Computed values

Crystal  Symmetry  Case  Method  Remark  Result  experimental value
In3Al2GaP3As3  Cm  (010) face, d_slab = 6.1 Å  DFT (LDA)  -  calculated band gap 0.4 eV  -
AuCuSb2  P-3m1  platinum-on-copper substitution, 1 in every 9 substituted  DFT-PBE  doubtful: the average over energy may be far from the value at the Fermi level itself, and can even change the other way  density of states within about 0.4 eV of the Fermi level 0.378 states/eV per atom  -
tetragonal rutile SnO2  -  (001) face, d_slab = 6.4 Å  HSE06@PBE  -  electron affinity 5.9 eV  SnO2 (P42/mnm): electron affinity 4.9 eV
MgCo2S4  Fd-3m  -  DFT-PBEsol  -  lattice constant a 9.665 Å  -
InGaAl4As6  P2  neutral arsenic-site vacancy (next to 2 Al, 1 Ga and 1 In), 24-atom supercell  DFT (r2SCAN)  -  mean outward shift of the defect site's first shell of neighbours -0.154 Å; largest shift of a host atom 0.956 Å  -
Sb3AsO6  P21  -  rSCAN  -  mean electron effective mass 1.07 electron masses  -
zinc-blende AlP  F-43m  Se substituting for P, 1 in 27  PET-OMAD-S+D3(BJ) (machine-learned potential)  -  substitution energy -0.6 eV  -
HfPdSi  Pnma  (010) face, d_slab = 9.7 Å  SCAN  doubtful: it includes the strain energy of another functional's geometry  surface energy 2.5 J/m²  -
MgZn2O3  Cmc21  -  PBE+D3(BJ)  -  calculated widest gap near the Fermi level 1.506 eV; calculated gap between filled and empty levels 1.506 eV  MgZn2O3 (alloy, P63mc): band gap 3.99 eV (film, optical transmission)
YNi2B2C  I4/mmm  (100) face, d_slab = 7.1 Å  DFT-PBE  -  surface energy 2.1 J/m²  -
Sn3GeO8  Immm  antimony-on-tin substitution (site 2 of 2), 1 in every 6 substituted  DFT (LDA)  doubtful  substitution energy 1.4 eV  -
Ga3AsSb2  P3m1  neutral antisite gallium on the arsenic sublattice, 24-atom supercell, elemental reference states  PET-OMAD-S (machine-learned potential)  -  formation energy 1.4 eV  -
R8 Ge  -  substitutional arsenic dopant (site 2 of 2), 1 in every 32 substituted  DFT-PBE  doubtful: it includes the strain energy of another functional's geometry  substitution energy 0.1 eV  -
KBa3Ru2O9  P63/mmc  neutral oxygen-site vacancy (6-fold site), 30-atom supercell  DFT (r2SCAN)  -  net spin moment of the cell 10 μB; largest spin moment on one atom 1.271 μB  -
delta-WN  P-6m2  (11-20) face, d_slab = 10.0 Å  DFT (LDA)  -  density of states within about 0.2 eV of the Fermi level 0.511 states/eV per atom  -
GaInO3  R-3  (0001) surface, 9.4 Å film  DFT-PBEsol  -  calculated smallest direct gap 1.900 eV  bulk GaInO3 (β-Ga2O3 type, C2/m): band gap 3.3 eV (approximate)
Ta2W2Mo  Cm  (010) face, d_slab = 6.7 Å  DFT (r2SCAN)  -  mean distance to the nearest neighbour 2.718 Å; distance between the film's outermost nuclei 4.524 Å; shortest distance between two atoms 2.694 Å  -
β-Ge3N4  -  antimony-on-germanium substitution, 1 in every 12 substituted  DFT-PBEsol  -  lattice constant a 8.099 Å; lattice constant c 3.142 Å; mean distance from the doped site to its 4 nearest neighbours 2.036 Å; change in volume per atom 2.585 %  -
BAl3P2As2  P3m1  neutral O interstitial, 32-atom cell  HSE06@PBE  -  calculated widest gap near the Fermi level 1.325 eV; calculated gap between filled and empty levels 1.325 eV  -
dhcp Au  -  (0001) face, d_slab = 4.8 Å  DFT-PBE  -  work function 5.7 eV  Au (phase not stated): work function 5.1 eV (measured in UHV)
RuNiSi2  Pmn21  aluminum-on-silicon substitution (site 2 of 2), x_Al = 25%  DFT (LDA)  -  calculated gap between filled and empty levels 0.000 eV  -
Ni2InSb  Pmn21  -  SevenNet-0 (machine-learned potential)  -  bulk modulus 107 GPa  -
Nb2Mo2S5Se3  P3m1  -  PBE+D3(BJ)  -  lattice constant a 3.263 Å; lattice constant c 24.51 Å  -
quartz (SiO2)  P3121  (10-10) face, d_slab = 10.0 Å  DFT-PBEsol  -  ionization potential 8.0 eV  SiO2 (amorphous): ionisation energy 9.4 eV